Simulation summary

black ZnP2, substitutional Bi impurity at the Zn site (BiZn) (site 1 of 2), substituted fraction x = 1/16 | HSE06 | calculated largest energy gap near the Fermi level: 0.639 eV | calculated gap between the highest occupied and lowest unoccupied levels: 0.000 eV; vs lab value: undoped ZnP2 (beta, monoclinic, P21/c): band gap 1.6 eV (exciton optical spectroscopy)